Simulation summary

We ran HSE06 hybrid DFT on Hg$_{2}$Mg$_{4}$S$_{3}$Se$_{3}$ (space group P3m1) and found that its density is 4.509 g/cm3, its mean nearest-neighbour (NN) spacing is 2.504 Å, its lattice parameter a is 4.178 Å, its lattice parameter c is 20.25 Å and its avg. NN distance at the Mg site (4 neighbors) is 2.530 Å.

When NaCl-type neptunium monophosphide is calculated with GGA-PBEsol, the density is 10.68 g/cm3, the mean nearest-neighbour (NN) spacing is 2.752 Å, the lattice parameter a is 5.503 Å and the avg. NN distance at the P site (6 neighbors) is 2.752 Å. As measured, it has a = 5.615 Å (NaCl type).

We ran r2SCAN meta-GGA on MnFe$_{2}$Pt$_{2}$Pd (space group P4/mmm) and found that its density is 12.91 g/cm3, its mean nearest-neighbour (NN) spacing is 2.677 Å, its lattice parameter a is 2.782 Å, its lattice parameter c is 11.03 Å and its avg. NN distance at the Pd site (12 neighbors) is 2.714 Å.

When Ta3FePt (space group Cmme) is calculated with r2SCAN meta-GGA, the density is 16.13 g/cm3, the mean nearest-neighbour (NN) spacing is 2.651 Å, the lattice parameter a is 4.625 Å, the b-axis lattice constant is 15.40 Å, the lattice parameter c is 9.179 Å and the avg. NN distance at the Pt site (9 neighbors) is 2.770 Å.

When Ag$_{4}$Y$_{3}$SbO$_{4}$S$_{4}$ (space group I4mm) is calculated with r2SCAN meta-GGA, the density is 6.181 g/cm3, the mean nearest-neighbour (NN) spacing is 2.434 Å, the lattice parameter a is 5.475 Å, the lattice parameter c is 18.15 Å and the avg. NN distance at the Y site (4 neighbors) is 2.275 Å.

When C$_{6}$Cl$_{2}$P$_{2}$S$_{4}$ (space group P2$_{1}$/c) is calculated with r2SCAN+D3(BJ), the density is 1.975 g/cm3, the mean nearest-neighbour (NN) spacing is 1.634 Å, the lattice parameter a is 3.889 Å, the b-axis lattice constant is 8.990 Å, the lattice parameter c is 16.31 Å and the β angle of the conventional unit cell is 100.8 degrees.

We ran r2SCAN meta-GGA on NaZnBi (space group P4/nmm) and found that its density is 6.411 g/cm3, its mean nearest-neighbour (NN) spacing is 2.996 Å, its lattice parameter a is 4.527 Å, its lattice parameter c is 7.517 Å and its avg. NN distance at the Na site (9 neighbors) is 3.320 Å. When it is measured, a = 4.511, c = 7.597 Å (single crystal, single-crystal X-ray diffraction).

We ran r2SCAN+D3(BJ) on Ti$_{5}$SSe$_{8}$Te (space group P3m1) and found that its density is 5.178 g/cm3, its mean nearest-neighbour (NN) spacing is 2.542 Å, its lattice parameter a is 3.539 Å, its lattice parameter c is 30.47 Å and its avg. NN distance at the Ti site (6 neighbors) is 2.556 Å.

We ran GGA-PBEsol on Zr$_{2}$Pd$_{7}$ (space group C2/m) and found that its density is 10.62 g/cm3, its mean nearest-neighbour (NN) spacing is 2.597 Å, its lattice parameter a is 4.942 Å, its b-axis lattice constant is 9.088 Å, its lattice parameter c is 6.896 Å and its β angle of the conventional unit cell is 110.5 degrees.

When C$_{6}$H$_{14}$Cl$_{2}$N$_{2}$O$_{2}$Zn (space group P$\bar{1}$) (under 3 GPa) is calculated with rVV10, the density is 1.925 g/cm3, the mean nearest-neighbour (NN) spacing is 1.223 Å, the shortest center-to-vertex distance in the Zn coordination polyhedron is 2.041 Å, the longest Zn bond length in the first coordination shell is 2.247 Å and the (V − V$_{0}$)/V$_{0}$ is -13.43 %.

We ran GGA-PBEsol on NbRuCo2 (space group I4/mmm) and found that its density is 10.36 g/cm3, its mean nearest-neighbour (NN) spacing is 2.604 Å, its lattice parameter a is 3.685 Å, its lattice parameter c is 7.363 Å and its avg. NN distance at the Nb site (12 neighbors) is 2.605 Å.

When ReFe$_{2}$Si (space group Fm$\bar{3}$m) is calculated with GGA-PBEsol, the density is 11.62 g/cm3, the mean nearest-neighbour (NN) spacing is 2.473 Å, the lattice parameter a is 5.712 Å and the avg. NN distance at the Re site (8 neighbors) is 2.473 Å.